* Cr13CoIr2 [P4/mmm, #123]: r2SCAN (remark: doubtful) formation energy 0.00 eV per atom
* SnMoSe4 [Cm]: vdW-DF-cx (remark: doubtful: it includes the strain energy of another functional's geometry) formation energy -0.28 eV per atom
* HgCd3S2Se2 [R3m, #160]: PET-OMat-S (machine-learned potential) formation energy -0.51 eV per atom
* YFe2Sn2 [I4/mmm, #139]: PET-OMat-S (machine-learned potential) formation energy -0.13 eV per atom
* SrCaAl2O5 [Cm, #8]: PBEsol+D3 (remark: doubtful: it includes the strain energy of another functional's geometry) formation energy -3.22 eV per atom
* Co3AlNi4 [P2/m, #10]: r2SCAN (remark: doubtful: it includes the strain energy of another functional's geometry) formation energy -0.12 eV per atom
* CrFe3S4 [P-43m, #215]: LDA (remark: doubtful: it includes the strain energy of another functional's geometry) formation energy -0.68 eV per atom
* Lu4Sc2IrO12 [P1, #1]: vdW-DF-C09 (remark: doubtful: it includes the strain energy of another functional's geometry) formation energy -3.24 eV per atom
* Ti5In11 [P4mm, #99]: r2SCAN formation energy -0.16 eV per atom
* BaLiNiF6 [C2, #5]: PBEsol formation energy -2.69 eV per atom
* CdBiSeS [R3m, #160]: mBEEF formation energy -0.22 eV per atom
* Mg6MnAs2 [P-62c, #190]: HSE06 (remark: not the ground state; doubtful: it includes the strain energy of another functional's geometry) formation energy -0.19 eV per atom
* C14H14N4Se6 [P-1]: N12 (remark: doubtful: it includes the strain energy of another functional's geometry) formation energy 0.05 eV per atom
* La2Ni2Ag [Cmmm, #65]: r²SCAN-L (remark: doubtful: it includes the strain energy of another functional's geometry) formation energy -0.32 eV per atom
* ZrGeO4 [R-3m, #166]: LDA formation energy -2.70 eV per atom
* Sb3S4 [R-3m, #166]: HSE06 (remark: doubtful: it includes the strain energy of another functional's geometry) formation energy -0.03 eV per atom
* PbBeZn2Te4 [P3m1, #156]: PBEsol formation energy -0.25 eV per atom
* LiZn2GaS4 [I-42m]: SCAN+rVV10 (remark: doubtful: it includes the strain energy of another functional's geometry) formation energy -1.09 eV per atom
* BaSrZr2O6 [Amm2, #38]: MACE-MPA-0 (machine-learned potential) formation energy -3.37 eV per atom
* Hf4TaSe5Te5 [P3m1]: r²SCAN-L (remark: doubtful: it includes the strain energy of another functional's geometry) formation energy -1.07 eV per atom
* FeGa [Pm-3m, #221]: SevenNet-0 (machine-learned potential) formation energy -0.14 eV per atom
* KBiHfTiO6 [F-43m, #216]: MACE-MPA-0 (machine-learned potential) formation energy -2.59 eV per atom
* AlSe2 [P63/mmc]: OFR2 (remark: doubtful: it includes the strain energy of another functional's geometry) formation energy -0.47 eV per atom
* PtPd3Ge2Si2 [P4mm, #99]: PBEsol formation energy -0.54 eV per atom
* KP3O8 [C2/m, #12]: MACE-MPA-0 (machine-learned potential) formation energy -2.22 eV per atom
* Y8C2BiPb3 [Amm2, #38]: BEEF-vdW (remark: doubtful: it includes the strain energy of another functional's geometry) formation energy -0.60 eV per atom
* CeScSi [I4/mmm]: PBEsol formation energy -0.51 eV per atom
* Ir7Ge [Fm-3m, #225]: SCAN+rVV10 (remark: doubtful: it includes the strain energy of another functional's geometry) formation energy 0.03 eV per atom
* Zr6Si2BC [C2/m, #12]: PET-OMat-S (machine-learned potential) formation energy -0.74 eV per atom
* Ru5Ni3 [Im-3m, #229]: MS-B86bl (remark: doubtful: it includes the strain energy of another functional's geometry) formation energy 0.38 eV per atom
* SrAuO2 [P4/mmm, #123]: SevenNet-l3i5 (machine-learned potential) formation energy -1.41 eV per atom
* C10H8 [P21/c]: r²SCAN+D4 (remark: doubtful: it includes the strain energy of another functional's geometry) formation energy -0.06 eV per atom; vs measured: formation enthalpy 78.53 kJ/mol (298.15 K, combustion calorimetry)